Calculated properties

1. SiCO<sub>4</sub> in C222<sub>1</sub>, no. 20, substitutional Ge impurity at the Si site, 1-in-4 replacement: MACE-MPA-0 (machine-learned potential) substitution energy 3.58 eV
2. PbLi2Sn in Fm-3m, (110) surface, 7.4 Å film: HSE06 work function 4.24 eV
3. In<sub>2</sub>GaSe<sub>2</sub>S in Cm, no. 8: MACE-MPA-0+D3(BJ) (machine-learned potential) lowest optical phonon at the zone centre (negative if imaginary) 46.72 cm⁻¹
4. (100)-oriented beta-Ga<sub>2</sub>O<sub>3</sub> surface, 18.2-Å-thick slab: PBE+D4 electron affinity 5.05 eV [lab value: electron affinity = 4 eV (single crystal, (100) face, photoemission spectroscopy)]
5. AlScO<sub>3</sub> in R32, no. 155: PW91 formation energy -3.40 eV per atom
6. (0001)-oriented 4H-Ge surface, slab thickness 6.7 Å, H-passivated: PBEsol electron affinity 3.89 eV
7. IrO<sub>2</sub> in P4<sub>2</sub>/mnm, no. 136, substitutional N impurity at the O site, 1-in-16 replacement: PBEsol density of states within about 0.4 eV of the Fermi level 0.454 states/eV per atom
8. Hf<sub>2</sub>ZrTa<sub>3</sub>N<sub>6</sub> in P3m1, no. 156, substitutional Nb impurity at the Ta site (site 3 of 3), Nb doping level: 8.33%: r2SCAN density of states within about 0.4 eV of the Fermi level 0.289 states/eV per atom
9. β-PtI<sub>2</sub>: PBEsol lattice constant a 6.743 Å, lattice constant b 8.508 Å, lattice constant c 6.865 Å, density 7.837 g/cm³, mean distance to the nearest neighbour 2.595 Å, β of the conventional cell 105.0 ° [lab value: density = 7.65 g/cm³]
10. (111)-oriented antifluorite K<sub>2</sub>S surface, 8.5-Å-thick slab: LDA (remark: doubtful: it includes the strain energy of another functional's geometry) surface energy 0.25 J/m²
11. InBi in F-43m, (110) surface, 9.5 Å film: PBEsol surface energy 0.32 J/m²
12. Al5P2As3 in I-4m2, (100) surface, 5.9 Å film: HSE06 calculated smallest direct gap 1.157 eV
13. BaMg<sub>2</sub>Pb<sub>2</sub> in P4/nmm, no. 129: PBEsol volume 29.8 Å³ per atom [lab value: volume = 30.27 Å³/atom (diffraction)]
14. SnGeSi<sub>6</sub>O<sub>16</sub> in C2, no. 5: BLYP mean electron effective mass 0.88 electron masses
15. (11-20)-oriented ordered Cs<sub>0.5</sub>K<sub>0.5</sub>Br surface in R-3m, no. 166, 9.9-Å-thick slab: HSE06@PBE electron affinity 1.45 eV
16. Pt2NiPd2 in Cm: PET-OMat-S (machine-learned potential) shear modulus (Hill average) 55.86 GPa, Young's modulus (Hill average) 152.8 GPa, highest zone-centre vibration of the computed cell 205.1 cm⁻¹, energy of mixing from Pt2Ni3 and Pt2Pd3 in the C2/m structure 20.07 meV/atom, Poisson's ratio (Hill average) 0.368, longitudinal speed of sound in a polycrystal 4.214 km/s
17. CdHgSTe in P3m1, (11-20) surface, 6.6 Å film: PBEsol ionization potential 5.58 eV
18. ordered Si<sub>0.75</sub>Ge<sub>0.25</sub> in P-4m2, no. 115: GFN1-xTB (tight binding) elastic constant C44 52.38 GPa
19. LiH in R-3m, no. 166, -2.4% biaxial strain in the (111) plane: PBEsol lattice constant a 2.747 Å, lattice constant c 6.972 Å
20. (10-10)-oriented HfTa<sub>2</sub>C<sub>3</sub> surface in P-3m1, no. 164, 11.0-Å-thick slab: LDA work function 4.68 eV
21. FeSi-type RuSi in P2<sub>1</sub>3, no. 198, neutral missing Si atom, 32-atom supercell, Si-rich conditions: r2SCAN (remark: doubtful: it includes the strain energy of another functional's geometry) formation energy 2.70 eV
22. ZnSiPAs in Cc, (010) surface, 7.7 Å film: r2SCAN surface energy 0.87 J/m²
23. (100)-oriented TiCuAl<sub>2</sub> surface in Imm2, no. 44, 5.5-Å-thick slab: PBE surface energy 1.37 J/m²
24. (010)-oriented ordered Na<sub>0.5</sub>Li<sub>0.5</sub>Ga<sub>4</sub> surface in C2/m, no. 12, 6.3-Å-thick slab: PBEsol mean distance to the nearest neighbour 2.636 Å, distance between the film's outermost nuclei 4.438 Å, shortest distance between two atoms 2.467 Å
25. TaMoTe<sub>4</sub> in P-6m2, no. 187, substitutional Fe impurity at the Mo site, 1-in-4 replacement: rev-vdW-DF2 (remark: doubtful: the average over energy may be far from the value at the Fermi level itself, and can even change the other way) density of states within about 0.4 eV of the Fermi level 0.580 states/eV per atom
26. N-melilite (Y<sub>2</sub>Si<sub>3</sub>N<sub>4</sub>O<sub>3</sub>): WC formation energy -2.32 eV per atom
27. (100)-oriented ordered AlP<sub>0.6</sub>Sb<sub>0.4</sub> surface in I-4m2, no. 119, 8.1-Å-thick slab: HSE06+D3(BJ) ionization potential 5.36 eV
28. (010)-oriented InGaAlN<sub>3</sub> surface in Cm, no. 8, 8.1-Å-thick slab: PBE ionization potential 5.36 eV
29. In3GaN4 in Cm, (010) surface, 8.7 Å film: PBE ionization potential 5.36 eV
30. InGa<sub>2</sub>As<sub>3</sub> in Pm, no. 6, neutral antisite Ga on the As sublattice (site 3 of 6), 24 atoms per supercell: r2SCAN calculated gap between filled and empty levels 0.000 eV
31. WCu<sub>5</sub> in P6<sub>3</sub>22, no. 182, substitutional Nb impurity at the W site, Nb doping level: 25%: PBE density of states within about 0.4 eV of the Fermi level 0.638 states/eV per atom
32. (001)-oriented Li<sub>4</sub>NF surface in I4<sub>1</sub>/a, no. 88, 9.8-Å-thick slab: PBEsol+D3 electron affinity 0.80 eV